Formula, Symmetry, System, Theory, Remark, Result, experiment
titanium tantalum antimonide Ti2TaSb, "P4_2/mmc, no. 131", "neutral Sb-on-Ta antisite (Sb_{Ta}), 32-atom host supercell", rMS-RPBEl, -, average DOS within approximately ±0.4 eV of the Fermi level 1.048 states/eV per atom, -
CdCu2SiSe4, "Pmn2_1, no. 31", "Au atom occupying a Cd lattice site (Au_{Cd}), on 1 of 4 sublattice sites", r2SCAN, -, substitution energy 1.70 eV, -
Ta3NbV6Si6, Amm2, -, LDA, doubtful: it includes the strain energy of another functional's geometry, E_f -0.63 eV/atom, -
HfS, I41md, "(110) surface, 3.6 Å film", LDA, doubtful, WF 3.25 eV, -
hafnium cobalt platinum germanide Hf3Co2PtGe3, "Amm2, no. 38", -, r2SCAN, -, mean bond length at the Co site for 12-fold coordination 2.771 Å, -
Fe-Co-Ni compound FeCoNi, -, "film, in (001) orientation,, ca. 11 Å thick, in the ordered crystal's own setting", PBEsol, -, WF 4.28 eV, -
YTaGe, I4/mmm, "neutral Ge-on-Ta antisite, 30-atom cell", PBEsol, -, average DOS within approximately ±0.4 eV of the Fermi level 0.818 states/eV per atom, -
Zn-Al compound ZnAl3, -, "film, in (110) orientation,, approx. thickness: 8 Å, orientation: {100} (parent cubic basis), substitution: Ga for outermost Al", HSE06, -, WF 4.50 eV, -
tantalum tin oxide Ta2SnO6, "C2/m, no. 12", "(110) facet, t_film = 7.1 Å", HSE06, -, conduction band minimum below the vacuum level 2.47 eV, -
CaRhBi, Pnma, "(110) surface, 7.9 Å film", PBEsol, -, average DOS within approximately ±0.2 eV of the Fermi level 0.798 states/eV per atom, -
Cr-Rh-Ni compound Cr4Rh4Ni5, "I4/m, no. 87", "(110) facet, t_film = 6.5 Å", PBEsol, -, net magnetization 0.43 μB per atom, -
K2NiF4-type Ca2SiO4(100) surface, -, t_film = 5.3 Å, PBEsol, -, conduction band minimum below the vacuum level 1.78 eV, -
Ag2CaGeSi(100) surface, "I4mm, no. 107", t_film = 6.4 Å, LDA, doubtful: it includes the strain energy of another functional's geometry, surface energy 1.19 J/m2, -
magnesium tantalum germanide MgTaGe, -, "film, in (001) orientation,, about 14 Å thick, orientation given in the ordered crystal's axes, with aluminum in place of the outermost magnesium", optB88-vdW, doubtful, WF 4.60 eV, -
LaPtSn, P31m, -, r2SCAN, -, unit-cell edge length a 7.694 Å; c-axis lattice parameter 4.200 Å, -
titanium mercury bromide Ti2HgBr4, "C2/m, no. 12", "(010) facet, t_film = 3.4 Å", HISS, -, calculated band gap Eg 2.01 eV, -
lanthanum zirconium nickel boride LaZrNi8B2, "P6/mmm, no. 191", "neutral La-on-Ni antisite (La_{Ni}) (6-fold site), 36-atom host supercell", PBEsol, -, average DOS within approximately ±0.4 eV of the Fermi level 0.565 states/eV per atom, -
gallium antimonide GaSb, "P4_2/mnm, no. 136", "neutral missing Sb atom (v_{Sb}), Ga-rich environment, 32 atoms per supercell", LDA, doubtful: it includes the strain energy of another functional's geometry, ΔEf 2.63 eV, -
La-Zn-In compound LaZnIn, "P31m, no. 157", "Cd atom occupying a Zn lattice site (Cd_{Zn}) (next to 3 In and 6 La), on 1 of 9 sublattice sites", r2SCAN+D3(BJ)-ATM, -, substitution energy 0.12 eV, -
Sn2HfGeO8, "Immm, no. 71", "neutral missing O atom (v_{O}) (next to 1 Ge, 1 Hf and 1 Sn), 24-atom host supercell", r2SCAN, -, calculated maximum gap around the Fermi energy 2.213 eV; calculated occupied-unoccupied gap 2.213 eV, -
MgSiPAs, "I2_12_12_1, no. 24", "Sb atom occupying an As lattice site (Sb_{As}), on 1 of 10 sublattice sites", HISS, -, calculated maximum gap around the Fermi energy 2.082 eV; calculated occupied-unoccupied gap 2.082 eV, -
tantalum telluride TaTe4, "P4/mcc, no. 124", "vanadium atom occupying a Ta lattice site, on 1 of 8 sublattice sites", PBEsol, "doubtful: the moment doesn't fit the electron count, so bands are partly filled on this k-mesh", calculated occupied-unoccupied gap 0.000 eV, -
Ni-Au-Ga compound Ni4AuGa3, "P4/mmm, no. 123", "neutral missing Au atom (v_{Au}), 32-atom cell, μi = μi(pure element)", MS-PBEl, doubtful: it includes the strain energy of another functional's geometry, ΔEf 1.43 eV, -
magnesium silver indium selenide Mg2AgInSe4, "Cm, no. 8", "(010) facet, t_film = 8.5 Å", r2SCAN+rVV10, -, surface energy 0.50 J/m2, -
Gd-Fe compound GdFe5, "P6/mmm, no. 191", "neutral missing Fe atom (v_{Fe}) (6-fold site), 36-atom host supercell", r2SCAN, -, average DOS within approximately ±0.4 eV of the Fermi level 0.744 states/eV per atom; electron spin polarization in an energy window around EF -54.72 %; total magnetization of the cell 24.34 μ_B; maximum atom-resolved spin moment 7.107 μ_B, -
CaZn3F8, Cm, "neutral F vacancy (site 5 of 8), 36-atom cell", r2SCAN, -, largest displacement magnitude among host-lattice atoms 1.431 Å, -
potassium lithium copper chloride KLiCu2Cl4, "I222, no. 23", -, mBEEF, -, directional harmonic mean hole mass ⟨1/mh*⟩⁻¹ 1.589 m₀, -
magnesium palladium fluoride MgPdF6, "R-3, no. 148", -, r2SCAN, -, V/N 12.0 Å³/atom, volume 12.06 Å³/atom (diffraction)
Ba-Cu-Ga compound Ba8CuGa2, "C2/m, no. 12", "(110) facet, t_film = 10.8 Å", HSE06, doubtful: it includes the strain energy of another functional's geometry, surface energy 0.28 J/m2, -
Ti-Co-Ga compound Ti2CoGa, "P4/mmm, no. 123", "(110) facet, t_film = 7.8 Å", PBEsol, -, surface energy 1.85 J/m2, -
La-Rh-Ga compound LaRhGa, "P6_3/mmc, no. 194", "(11-20) facet, t_film = 8.7 Å", HSE06, "doubtful: the cells may differ in a second way, such as a distortion that only some of them made, so their differences needn't come from the stated change", WF 3.63 eV, -
Cs-Rb-Zn-Bi compound Cs2Rb2ZnBi2, "R-3m, no. 166", -, HSE06, -, V/N 54.1 Å³/atom, -